First-principles data

crystal  symmetry  system  functional  result  measured
AuScO2  R-3m  -  derived from r2SCAN, and from the RPA on the lowest face (on RPBE's orbitals, with r2SCAN's relaxation)  Griffith toughness by the RPA 0.475 MPa √m  -
cubic HgTe  F-43m  -  r2SCAN+rVV10  volume 34.8 Å³/atom  volume 34.01 Å³/atom (diffraction)
NaNbO3  R3c  (01-15) surface  DFT (r2SCAN)  surface energy 1.03 J/m2  -
HP-LaPtSn(11-21) surface  -  -  DFT (r2SCAN)  surface energy 0.95 J/m2  -
ZrCuSiAs-type LaMnAsO  -  -  DFT (r2SCAN)  shear modulus 43 GPa; Young's modulus 108 GPa  -
fergusonite NdNbO4  -  -  DFT (PBEsol)  energy to lift an f electron into the empty bands, in the Hubbard-I limit 6.6 eV  -
ScNi3As2  C2/m  -  DFT (r2SCAN)  volume 13.9 Å³/atom  -
orthorhombic ThSc3Sb4(010) surface  Cmmm  -  r2SCAN+rVV10  surface energy 0.77 J/m2  -